{"formula": "3R-copper aluminum dioxide", "xc": "GGA-PBEsol", "density [g/cm^3]": 5.131, "mean distance to the closest neighbouring atom [angstrom]": 1.868, "lattice parameter along the a axis [angstrom]": 2.849, "c-axis length [angstrom]": 16.93, "⟨d⟩ from the Al site to its 6 NNs [angstrom]": 1.908, "measured": "density = 5.06 g/cm³ (delafossite), a = 2.858, c = 16.929 Å (powder X-ray diffraction)"}
{"formula": "VWAgPt", "sg": "Pmmm, No. 47", "xc": "r²SCAN", "density [g/cm^3]": 14.81, "mean distance to the closest neighbouring atom [angstrom]": 2.693, "lattice parameter along the a axis [angstrom]": 3.746, "b-axis length [angstrom]": 3.871, "c-axis length [angstrom]": 4.156, "⟨d⟩ from the Ag site to its 12 NNs [angstrom]": 2.777}
{"formula": "Ba2NiPt2", "sg": "P-3m1", "xc": "r²SCAN", "density [g/cm^3]": 7.483, "mean distance to the closest neighbouring atom [angstrom]": 2.752, "lattice parameter along the a axis [angstrom]": 4.412, "c-axis length [angstrom]": 9.526, "mean bond length at the Ni site for 6-fold coordination [angstrom]": 2.589, "mean bond length at the Pt site for 6-fold coordination [angstrom]": 2.651}
{"formula": "Zn₆GeO₈", "sg": "Fm3̄m, No. 225", "xc": "r²SCAN", "density [g/cm^3]": 6.427, "mean distance to the closest neighbouring atom [angstrom]": 2.022, "lattice parameter along the a axis [angstrom]": 8.494, "mean bond length at the Zn site for 6-fold coordination [angstrom]": 2.131}
{"formula": "YHf₂B₆", "sg": "P6/mmm, No. 191", "xc": "r²SCAN", "density [g/cm^3]": 8.936, "mean distance to the closest neighbouring atom [angstrom]": 2.047, "lattice parameter along the a axis [angstrom]": 5.527, "c-axis length [angstrom]": 3.588, "⟨d⟩ from the Y site to its 12 NNs [angstrom]": 2.592}
{"formula": "Y3InO", "sg": "Pm-3m", "xc": "r²SCAN", "density [g/cm^3]": 6.076, "mean distance to the closest neighbouring atom [angstrom]": 2.583, "lattice parameter along the a axis [angstrom]": 4.772, "⟨d⟩ from the In site to its 12 NNs [angstrom]": 3.374}
{"formula": "AgTlS₂", "sg": "P4̄m2, No. 115", "xc": "r²SCAN", "density [g/cm^3]": 6.082, "mean distance to the closest neighbouring atom [angstrom]": 2.546, "lattice parameter along the a axis [angstrom]": 4.134, "c-axis length [angstrom]": 6.012, "⟨d⟩ from the Tl site to its 4 NNs [angstrom]": 2.575}
{"formula": "La2CdSi", "sg": "Pmmm", "xc": "r²SCAN", "density [g/cm^3]": 6.274, "mean distance to the closest neighbouring atom [angstrom]": 3.255, "lattice parameter along the a axis [angstrom]": 3.638, "b-axis length [angstrom]": 4.073, "c-axis length [angstrom]": 7.472, "⟨d⟩ from the Cd site to its 14 NNs [angstrom]": 3.595}
{"formula": "SrMoF₆", "sg": "R3̄, No. 148", "xc": "GGA-PBEsol", "density [g/cm^3]": 3.009, "mean distance to the closest neighbouring atom [angstrom]": 2.008, "lattice parameter along the a axis [angstrom]": 6.146, "c-axis length [angstrom]": 15.06, "⟨d⟩ from the Sr site to its 6 NNs [angstrom]": 2.395}
{"formula": "Nb₂Ni₃RhAl₆", "sg": "I4mm, No. 107", "xc": "r²SCAN", "density [g/cm^3]": 6.362, "mean distance to the closest neighbouring atom [angstrom]": 2.551, "lattice parameter along the a axis [angstrom]": 4.089, "c-axis length [angstrom]": 19.57, "mean bond length at the Ni site for 8-fold coordination [angstrom]": 2.496, "mean bond length at the Rh site for 8-fold coordination [angstrom]": 2.526}
{"formula": "Pt₅Ag", "sg": "P4/mmm, No. 123", "xc": "r²SCAN", "density [g/cm^3]": 19.25, "mean distance to the closest neighbouring atom [angstrom]": 2.780, "lattice parameter along the a axis [angstrom]": 2.781, "c-axis length [angstrom]": 12.09, "⟨d⟩ from the Pt site to its 12 NNs [angstrom]": 2.795}
{"formula": "La₂Ru₄ZnGe₃", "sg": "P4̄m2, No. 115", "xc": "r²SCAN", "density [g/cm^3]": 8.625, "mean distance to the closest neighbouring atom [angstrom]": 2.629, "lattice parameter along the a axis [angstrom]": 4.353, "c-axis length [angstrom]": 9.810, "average first-shell bond length around the Ru site [angstrom]": 2.488}
{"formula": "LiZrNO", "sg": "Pmmn, No. 59", "xc": "r²SCAN", "density [g/cm^3]": 4.863, "mean distance to the closest neighbouring atom [angstrom]": 2.150, "lattice parameter along the a axis [angstrom]": 3.218, "b-axis length [angstrom]": 4.313, "c-axis length [angstrom]": 6.305, "mean bond length at the Zr site for 6-fold coordination [angstrom]": 2.177}
{"formula": "As₂SiO₅", "sg": "Cmc2₁, No. 36", "xc": "GGA-PBEsol", "density [g/cm^3]": 3.893, "mean distance to the closest neighbouring atom [angstrom]": 1.709, "b-axis length [angstrom]": 4.889, "c-axis length [angstrom]": 5.280, "⟨d⟩ from the As site to its 6 NNs [angstrom]": 2.344}
{"formula": "BaIn2O4", "sg": "P6322", "xc": "r²SCAN", "density [g/cm^3]": 5.303, "mean distance to the closest neighbouring atom [angstrom]": 2.153, "lattice parameter along the a axis [angstrom]": 5.758, "c-axis length [angstrom]": 9.400, "mean bond length at the In site for 4-fold coordination [angstrom]": 2.038}
{"formula": "anti-Ruddlesden–Popper Ca₄As₂O", "xc": "HSE", "density [g/cm^3]": 3.406, "mean distance to the closest neighbouring atom [angstrom]": 2.574, "lattice parameter along the a axis [angstrom]": 4.538, "c-axis length [angstrom]": 15.44, "⟨d⟩ from the As site to its 9 NNs [angstrom]": 3.153, "measured": "a = 4.537 Å"}
{"formula": "ZrNbTi₂N₄", "sg": "Pmm2, No. 25", "xc": "r²SCAN", "density [g/cm^3]": 6.689, "mean distance to the closest neighbouring atom [angstrom]": 2.161, "lattice parameter along the a axis [angstrom]": 3.014, "b-axis length [angstrom]": 5.317, "c-axis length [angstrom]": 5.203, "⟨d⟩ from the Ti site to its 6 NNs [angstrom]": 2.159}
{"formula": "TaRh₃", "sg": "P6₃/mmc, No. 194", "xc": "r²SCAN", "density [g/cm^3]": 14.09, "mean distance to the closest neighbouring atom [angstrom]": 2.710, "lattice parameter along the a axis [angstrom]": 5.497, "c-axis length [angstrom]": 4.410, "⟨d⟩ from the Ta site to its 12 NNs [angstrom]": 2.739}
{"formula": "BeMgSi₂As₄", "sg": "I4̄2m, No. 121", "xc": "r²SCAN", "density [g/cm^3]": 3.847, "mean distance to the closest neighbouring atom [angstrom]": 2.325, "lattice parameter along the a axis [angstrom]": 5.486, "c-axis length [angstrom]": 11.16, "⟨d⟩ from the Si site to its 4 NNs [angstrom]": 2.395}
{"formula": "TiMn2", "sg": "I4/mmm", "xc": "r²SCAN", "density [g/cm^3]": 7.193, "mean distance to the closest neighbouring atom [angstrom]": 2.466, "lattice parameter along the a axis [angstrom]": 2.886, "c-axis length [angstrom]": 8.744, "⟨d⟩ from the Ti site to its 8 NNs [angstrom]": 2.553}
{"formula": "ZrRh₂", "sg": "Fd3̄m, No. 227", "xc": "r²SCAN", "density [g/cm^3]": 10.02, "mean distance to the closest neighbouring atom [angstrom]": 2.740, "lattice parameter along the a axis [angstrom]": 7.329, "⟨d⟩ from the Rh site to its 6 NNs [angstrom]": 2.591}
{"formula": "CdY₂ScC", "sg": "P4/mmm, No. 123", "xc": "r²SCAN", "density [g/cm^3]": 5.183, "mean distance to the closest neighbouring atom [angstrom]": 2.561, "lattice parameter along the a axis [angstrom]": 4.988, "c-axis length [angstrom]": 4.470, "⟨d⟩ from the Cd site to its 12 NNs [angstrom]": 3.408}
{"formula": "ordered In₀.₅Ga₀.₅BiS", "sg": "Cm, No. 8", "xc": "r2SCAN+D3(BJ)", "density [g/cm^3]": 6.455, "mean distance to the closest neighbouring atom [angstrom]": 2.541, "mean bond length at the In site for 4-fold coordination [angstrom]": 2.638, "mean bond length at the Ga site for 4-fold coordination [angstrom]": 2.475}
{"formula": "AlGaNAs", "sg": "Pmc2₁, No. 26", "xc": "r²SCAN", "density [g/cm^3]": 4.838, "mean distance to the closest neighbouring atom [angstrom]": 2.079, "lattice parameter along the a axis [angstrom]": 3.535, "b-axis length [angstrom]": 6.192, "c-axis length [angstrom]": 5.821, "mean bond length at the Al site for 2-fold coordination [angstrom]": 1.976}
{"formula": "ordered YHf₀.₅Ti₁.₅Ir₂", "sg": "C222, No. 21", "xc": "r²SCAN", "density [g/cm^3]": 10.63, "mean distance to the closest neighbouring atom [angstrom]": 2.683, "lattice parameter along the a axis [angstrom]": 6.056, "b-axis length [angstrom]": 10.79, "c-axis length [angstrom]": 6.066, "mean bond length at the Ti site for 4-fold coordination [angstrom]": 2.557}
{"formula": "Li₂Bi₂O₂SSe", "sg": "P4mm, No. 99", "xc": "r2SCAN+rVV10", "density [g/cm^3]": 7.075, "mean distance to the closest neighbouring atom [angstrom]": 2.379, "lattice parameter along the a axis [angstrom]": 3.925, "c-axis length [angstrom]": 8.757, "⟨d⟩ from the Li site to its 8 NNs [angstrom]": 2.623}
{"formula": "Al₃BN₃P", "sg": "P3m1, No. 156", "xc": "r²SCAN", "density [g/cm^3]": 3.136, "mean distance to the closest neighbouring atom [angstrom]": 1.831, "lattice parameter along the a axis [angstrom]": 3.131, "c-axis length [angstrom]": 10.28, "average first-shell bond length around the Al site [angstrom]": 1.897}
{"formula": "elpasolite caesium silver bismuth chloride", "case": "biaxial ε_∥ = -1.6%, (001) plane", "xc": "r²SCAN", "density [g/cm^3]": 4.254, "mean distance to the closest neighbouring atom [angstrom]": 2.880, "shortest Cs nearest-neighbour distance [angstrom]": 3.763, "maximum distance from Cs to its first-shell neighbors [angstrom]": 3.820, "out-of-plane strain ε_⊥ for the (001) orientation [%]": 1.389}
{"formula": "Na₂WOCl₅", "sg": "I4mm, No. 107", "xc": "r²SCAN", "density [g/cm^3]": 3.076, "mean distance to the closest neighbouring atom [angstrom]": 2.361, "lattice parameter along the a axis [angstrom]": 6.819, "c-axis length [angstrom]": 9.823, "⟨d⟩ from the Na site to its 12 NNs [angstrom]": 3.484}
{"formula": "MgSn₂S₂Se", "sg": "I4/mmm, No. 139", "xc": "HSE", "density [g/cm^3]": 4.690, "mean distance to the closest neighbouring atom [angstrom]": 2.659, "lattice parameter along the a axis [angstrom]": 4.029, "c-axis length [angstrom]": 17.66, "⟨d⟩ from the Sn site to its 6 NNs [angstrom]": 2.960}
{"formula": "BaPbS₂", "sg": "Pm, No. 6", "xc": "r²SCAN", "density [g/cm^3]": 5.506, "mean distance to the closest neighbouring atom [angstrom]": 2.872, "lattice parameter along the a axis [angstrom]": 4.491, "b-axis length [angstrom]": 4.375, "c-axis length [angstrom]": 6.273, "angle between the a and c axes of the conventional cell [deg]": 91.04}
{"formula": "CaAuO2", "sg": "C2/m", "xc": "r²SCAN", "density [g/cm^3]": 7.910, "mean distance to the closest neighbouring atom [angstrom]": 2.138, "lattice parameter along the a axis [angstrom]": 6.852, "b-axis length [angstrom]": 9.562, "c-axis length [angstrom]": 3.448, "angle between the a and c axes of the conventional cell [deg]": 90.14}